Benchmark for C11H8N2OPbS (P-1)

Volume. Calculations give 11.2 Å³/atom with r2SCAN+rVV10. Experiment gives 11.57 Å³/atom (173 K, diffraction).